Within DFT (LDA), LaZn2 [P6/mmm] is found to have an average volume per atom of 20.7 Å^3/atom. When LaZn2 (Imma) is measured, the volume is 23.00 Å³/atom (diffraction). scheelite-type CrO₄Y (biaxially strained by +2% in the (001) plane, cell otherwise fixed) was studied in PET-OMat-S (machine-learned potential), where its E_strain equals 10.04 meV per atom and its average in-plane normal stress (+ tensile, − compressive) equals 6.304 GPa.